{"compound": "Ga4SbAsP2", "space_group": "I-4", "method": "HSE06 hybrid DFT", "calculated band gap Eg [eV]": 1.5}
{"compound": "CsRu₂Sb₂ (cesium ruthenium antimonide)", "space_group": "I4/mmm", "method": "r2SCAN meta-GGA", "net magnetic moment μ [μB per atom]": 0.0}
{"compound": "Na2LiBe2F7", "space_group": "P-421m", "method": "r2SCAN meta-GGA", "V/N [A^3/atom]": 11, "experiment": "volume 11.63 Å³/atom (diffraction)"}
{"compound": "Cs₂AuF (cesium gold fluoride)", "space_group": "Cmcm", "method": "r2SCAN+rVV10", "V/N [A^3/atom]": 34}
{"compound": "TiN (titanium nitride)", "space_group": "P6₃/mmc", "method": "a learned potential, harmonic, on a structure that the potential relaxed and DFT didn't", "lowest zone-center optical phonon frequency (MLIP, imaginary shown as negative) [cm^-1]": 119, "highest zone-centre mode wavenumber from an ML force field neglecting LO/TO splitting [cm^-1]": 596, "phonon ω_min over cell-doubling q (ML potential, < 0 if imaginary) [cm^-1]": 67, "wavenumber of the largest imaginary mode from a machine-learned force field (written as negative, 0 if absent) [cm^-1]": 0, "maximum phonon frequency (machine-learning potential) [cm^-1]": 617, "first moment of the normalised phonon DOS from a machine-learned potential [cm^-1]": 408}
{"compound": "Th-Al compound Th₂Al", "space_group": "I4/mcm", "method": "r2SCAN+rVV10, from the Fermi surface", "⟨ωp⟩ [eV]": 4.06}
{"compound": "Ca-Pd-Hg-In compound CaPdHg₂In₂", "space_group": "Pmma", "method": "a learned potential, Reuss's bound at 300 K, on a structure that the potential relaxed and DFT didn't", "MLIP-predicted bulk modulus (Reuss average) at 300 K [GPa]": 64.3}
{"compound": "NaLiZnBr4", "space_group": "Pc", "method": "r2SCAN+rVV10", "net magnetic moment μ [μB per atom]": 0.0}
{"compound": "Ca3In2P4", "space_group": "Pnnm", "method": "r2SCAN meta-GGA", "V/N [A^3/atom]": 24}
{"compound": "RbAsF₇B", "space_group": "R3", "method": "r2SCAN meta-GGA", "ε_elec from r2SCAN": 1.92}
{"compound": "Bi₂InAlSe₅ (bismuth indium aluminum selenide)", "space_group": "P3m1", "method": "optB86b-vdW", "net magnetic moment μ [μB per atom]": 0.0}
{"compound": "CsTlTe₂ (cesium thallium telluride)", "space_group": "I4̄m2", "method": "HSE06 hybrid DFT", "calculated direct gap Eg^dir [eV]": 0.73}
{"compound": "Sr₂CdAs₂ (strontium cadmium arsenide)", "space_group": "Pmmn", "method": "r2SCAN with spin-orbit coupling", "energy gap from the r2SCAN meta-GGA with spin-orbit interaction [eV]": 0.81}
{"compound": "MoZr₂C₂P", "space_group": "R3m", "method": "r2SCAN meta-GGA", "net magnetic moment μ [μB per atom]": 0.0}
{"compound": "AlRhTa₂O₈ (aluminum rhodium tantalum oxide)", "space_group": "Imm2", "method": "a learned potential, Reuss's bound at 300 K, on a structure that the potential relaxed and DFT didn't", "MLIP-predicted bulk modulus (Reuss average) at 300 K [GPa]": 238.8}
{"compound": "Li-Al compound Li₃Al", "space_group": "Fm3̄m", "method": "r2SCAN meta-GGA", "density ρ [g cm⁻³]": 1.17, "energy above the lowest-energy combination of other phases [meV/atom]": 54, "atomisation energy per atom [eV/atom]": 2.15, "density of states at the Fermi level [per eV per atom]": 0.39}